1. Cd5HgSSe5 [R3, #146]: HSE06 computed maximum bandgap in the neighbourhood of the Fermi energy 1.312 eV, computed highest occupied to lowest unoccupied eigenvalue gap 1.312 eV
2. FrRb4H5 [Immm, #71], Cl_H defect (site 1 of 3), 1-in-15 replacement: r2SCAN+D4 computed maximum bandgap in the neighbourhood of the Fermi energy 3.233 eV, computed highest occupied to lowest unoccupied eigenvalue gap 3.233 eV
3. K6Fe2O5 [Cm, #8], H_O defect (site 2 of 3), 1-in-10 replacement: r2SCAN0 computed maximum bandgap in the neighbourhood of the Fermi energy 2.419 eV, computed highest occupied to lowest unoccupied eigenvalue gap 2.419 eV, total spin moment per cell 1 μ_B, max. atomic spin moment ms 3.523 μ_B
4. Hf2Pt2S3Se5, S_Pt^0 defect in a sheet, 36-atom simulation cell: HISS computed maximum bandgap in the neighbourhood of the Fermi energy 1.686 eV, computed highest occupied to lowest unoccupied eigenvalue gap 1.686 eV
5. BaFe2F8 [C2, #5], O_F defect (site 2 of 4), 1-in-24 replacement: HSE06 computed maximum bandgap in the neighbourhood of the Fermi energy 3.955 eV, computed highest occupied to lowest unoccupied eigenvalue gap 3.955 eV, total spin moment per cell 1 μ_B, max. atomic spin moment ms 4.227 μ_B
6. NaSr2InBr6 [R3, #146], v_Sr^0 defect (site 2 of 2), 30-atom simulation cell: HSE06 computed maximum bandgap in the neighbourhood of the Fermi energy 1.874 eV, computed highest occupied to lowest unoccupied eigenvalue gap 1.212 eV
7. Fr4AuCl3 [Cmmm, #65]: HSE06 computed maximum bandgap in the neighbourhood of the Fermi energy 3.615 eV, computed highest occupied to lowest unoccupied eigenvalue gap 3.615 eV
8. CdHg2ZnS4 [P3m1, #156], Sb_Cd defect, 1-in-4 replacement: GGA-PBEsol computed maximum bandgap in the neighbourhood of the Fermi energy 0.304 eV, computed highest occupied to lowest unoccupied eigenvalue gap 0.000 eV
9. CuMoO4-III [P-1, #2], Cd_Cu defect, 1-in-4 replacement: LDA (remark: not the ground state; doubtful) computed maximum bandgap in the neighbourhood of the Fermi energy 0.770 eV
10. HfZr2TiO8 [P-42m], neutral Zr interstitial, 24-atom cell: sX-LDA computed maximum bandgap in the neighbourhood of the Fermi energy 3.221 eV, computed highest occupied to lowest unoccupied eigenvalue gap 0.855 eV
11. K3ScCl6 [R-3], Pb substituting for Sc, 1 in 4: GW (G0W0@r2SCAN) computed maximum bandgap in the neighbourhood of the Fermi energy 4.042 eV, computed highest occupied to lowest unoccupied eigenvalue gap 2.223 eV
12. Sn3Si5 [I-42m], C substituting for Sn (site 1 of 2), 1 in 15: HSE06 computed maximum bandgap in the neighbourhood of the Fermi energy 1.017 eV, computed highest occupied to lowest unoccupied eigenvalue gap 1.017 eV
13. alpha-Li2O, H_O defect, 1-in-16 replacement: GGA-PBEsol (remark: doubtful: the moment doesn't fit the electron count, so bands are partly filled on this k-mesh) computed maximum bandgap in the neighbourhood of the Fermi energy 4.847 eV, computed highest occupied to lowest unoccupied eigenvalue gap 0.000 eV; vs lab value: undoped Li2O (Fm-3m): band gap = 8.0 eV (single crystal)
14. Mg4SSe3 [Pmn2_1, #31], As_S defect, 1-in-8 replacement: HSE06 computed maximum bandgap in the neighbourhood of the Fermi energy 1.853 eV, computed highest occupied to lowest unoccupied eigenvalue gap 1.384 eV, total spin moment per cell 1 μ_B, max. atomic spin moment ms 0.433 μ_B
15. SiO2 [Cmc2_1, #36], v_O^0 defect (site 1 of 5), 24-atom simulation cell: DD-r2SCANH computed maximum bandgap in the neighbourhood of the Fermi energy 9.603 eV, computed highest occupied to lowest unoccupied eigenvalue gap 9.603 eV; vs lab value: SiO2 (P3221): optical gap = 8.5 eV (the onset of absorption, not the exciton's peak, at 80 K, by optical absorption, on a single crystal)
16. Sn3PO4F3 [R3, #146], Si_P defect, 1-in-4 replacement: HSE06 computed maximum bandgap in the neighbourhood of the Fermi energy 4.628 eV, computed highest occupied to lowest unoccupied eigenvalue gap 0.000 eV; vs lab value: undoped Sn3PO4F3 (R3): band gap = 4.31 eV (powder, 295 K, diffuse reflectance)